At the PBEsol level, the (001) facet of rock-salt SrO (12.8 Å film) shows an average distance from each atom to its closest neighbor of 2.507 Å, a slab thickness between the outermost nuclei of 10.21 Å and a shortest interatomic contact of 2.475 Å.
According to PBEsol, the (100) surface of ZrTiN in Pmn21 (6.3 Å film) (remark: doubtful: it includes the strain energy of another functional's geometry) has a surface energy γ of 2.54 J/m^2.
According to r²SCAN, WSiC2 in No. 156 has a length of lattice vector a of 3.103 Å, a cell parameter along the c axis of 5.592 Å, a density of 8.403 g/cm³, an average distance from each atom to its closest neighbor of 1.934 Å and a mean Si–neighbor distance (4 nearest neighbors) of 1.896 Å.
At the LDA level, the (010) surface of FeAs2 in Pnnm (17.6 Å film) (remark: doubtful) shows an average distance from each atom to its closest neighbor of 2.296 Å, a slab thickness between the outermost nuclei of 16.45 Å and a shortest interatomic contact of 2.210 Å.
According to PBE, TaNb4CN4 in No. 187 has a length of lattice vector a of 2.977 Å and a cell parameter along the c axis of 14.39 Å.
In experiments on CoTe2 (Pnnm), a = 5.318, b = 6.319, c = 3.886 Å (single crystal, 293 K, single-crystal X-ray diffraction, on the paper's own axes). At the PBEsol level, CoTe2 in No. 58 shows a length of lattice vector a of 5.260 Å, a b lattice parameter of 6.194 Å and a cell parameter along the c axis of 3.860 Å.
At the PBE+D3(BJ) level, TaWS4 in No. 1 shows a length of lattice vector a of 3.233 Å, a b lattice parameter of 5.611 Å, a cell parameter along the c axis of 6.201 Å, a density of 7.633 g/cm³, an average distance from each atom to its closest neighbor of 2.423 Å and a mean Ta–neighbor distance (6 nearest neighbors) of 2.450 Å.
According to PBE, the (11-20) facet of Sc2CSe in No. 160 (7.6 Å film) has an ionization potential of 3.90 eV.
At the LDA level, the (001) facet of Ti2MoSi6 in No. 21 (12.9 Å film) shows a N(E) within ~0.2 eV of E_F of 0.633 states/eV per atom.
At the MACE-MPA-0 (machine-learned potential) level, a substitutional Bi impurity at the Sn site (Bi_Sn) in NbSnTe4 in No. 10 (1 in 4) (remark: doubtful: it includes the strain energy of another functional's geometry) shows a substitutional energy of 0.08 eV.
When bulk AgGaS2 (chalcopyrite, I-42d) is measured, the band gap is 2.63 eV (direct). At the revPBE level, the (110) facet of chalcopyrite AgGaS2 (4.0 Å film) shows a calculated energy gap of 2.59 eV.
According to PBEsol+D3(BJ), a neutral B vacancy (V_B) in GaBP2 in No. 160 (28-atom cell, from the pure elements) (remark: doubtful: it includes the strain energy of another functional's geometry) has a formation energy of 0.72 eV.
In the lab, PbS (Fm-3m) shows an electron affinity of 4.6 eV (300 K). At the r²SCAN level, the (110) surface of galena (PbS) in Fm-3m (8.5 Å film) shows an E_vac − E_CBM of 3.16 eV.
When CdS (P63mc) is measured, the band gap is 2.42 eV (wurtzite, at Γ). According to HSE06@PBE, wurtzite CdS has a calculated energy gap of 2.13 eV.
According to LDA, Hg substituting for Au in PdAu in R-3m (1 in 16) has a substitutional energy of -0.33 eV.
According to LDA, a neutral W vacancy (V_W) in TaNbW2S8 in No. 44 (24-atom cell) has a N(E) within ~0.4 eV of E_F of 0.515 states/eV per atom.
Experiment gives ZrO2 (phase not stated) an electron affinity of 2.07 eV. According to rev-vdW-DF2, the (100) surface of ZrO2 in Pca21 (13.1 Å film) has an E_vac − E_CBM of 3.93 eV.
According to PBE, a (001) film of Mo (about 8 Å thick, with Ta for the outermost Mo) has an average distance from each atom to its closest neighbor of 2.704 Å, a thickness d from the bottommost to the topmost atom of 6.208 Å and a separation between a replacement atom and the closest atom in the rest of the thin film of 2.694 Å.
According to LDA, a two-dimensional crystal of InGaSe2 in No. 160 (1 layer) has a calculated minimum vertical band gap of 1.513 eV.
Measurements on bulk Ru (hexagonal, P63/mmc) find a band gap of 0 eV (a metal, no gap). According to LDA, the (111) facet of Ru in No. 225 (11.0 Å film) has a calculated energy gap of 0.00 eV.
According to rVV10, Ge4SnSiN8 in No. 160 has an electron effective mass m* of 0.18 m₀.
In the lab, LiNbO3 (R3c) shows a volume of 10.62 Å³/atom (293 K, diffraction). At the PET-MAD-S 1.6+D3(BJ) (machine-learned potential) level, ferroelectric LiNbO3 in R3c shows a V/N of 10.4 Å³/atom.
According to PBE, a neutral Zr vacancy (V_Zr) in HfZrO4 in No. 88 (24-atom cell) has an average outward movement of the atoms coordinating the defect site of 0.130 Å and a largest host-atom relaxation distance of 0.190 Å.
According to SevenNet-0 (machine-learned potential), the (001) facet of WMo2Si6 in No. 21 (6.6 Å film) has a surface energy γ of 1.11 J/m^2.